Simulation summary

formula; symmetry; method; remark; heat of formation [eV per atom]; expt.
Sr2AgZn; Fm-3m; DFT (r2SCAN); -; -0.2; -
In4AlPSb4; I-4m2; PET-OMAD-S (machine-learned potential); -; -0.1; -
LaCaSi4; P6/mmm; r2SCAN-L; -; -0.5; -
ordered HfS1.5Se0.5; C2/m; PET-MAD-S 1.6+D3(BJ) (machine-learned potential); -; -1.8; -
Au2CaSnS3Te; Cm; DFT (PBEsol); -; -0.5; -
Ba2CoAgC; P4/mmm; DFT (PBEsol); -; 0.1; -
Ca2CuPtN; P4/mmm; hybrid DFT (HSE06); -; -0.6; -
MgInCu4; F-43m; MS-B86bl; -; -0.1; -
L12 Ti3Al; Pm-3m; DFT (PBEsol); -; -0.3; Ti3Al (P63/mmc): formation enthalpy = -23.5 kcal/mol, or -0.255 eV/atom (298 K)
SrHN; I4mm; optB88-vdW; -; -0.8; -
HfTiZn; P4/nmm; DFT (r2SCAN); -; 0.0; -
In2Al2Sb3As; R3m; rSCAN; doubtful: it includes the strain energy of another functional's geometry; -0.3; -
GaAlPBi; P3m1; hybrid DFT (HSE06); doubtful: it includes the strain energy of another functional's geometry; -0.2; -
Zn3Si; P6_3/mmc; r2SCAN-L; doubtful: it relaxed to a cell whose proportions differ from the given one's by over 8%; 0.3; -
Ti6CN5; P-3m1; DFT (LDA); -; -2.0; -
ordered In0.8Ga0.2As0.2Sb0.8; R3m; SCAN; doubtful: it includes the strain energy of another functional's geometry; -0.2; -
gallium(III) phosphide; Pa-3; DFT (r2SCAN); -; -0.3; GaP (F-43m): formation enthalpy = -100 kJ/mol, or -0.53 eV/atom (298 K, thermochemical tables)
Sn3PtS6Se2; P3m1; PET-OMat-S+D3(BJ) (machine-learned potential); -; -0.5; -
K2CaTe2; Ibam; DFT (PBEsol); -; -1.2; -
Cs2KAc3Te6; C2/m; r2SCAN+D3(BJ); -; -1.8; -
Ta3Nb3Ir2; Pmm2; DFT (PBEsol); -; -0.5; -
HfRhNiZn; I-4m2; DFT (LDA); -; -0.6; -
HfZr3C; Pm-3m; DFT (PBEsol); -; -0.3; -
La2ScZrP4; P2/m; PET-OMAD-S (machine-learned potential); -; -1.4; -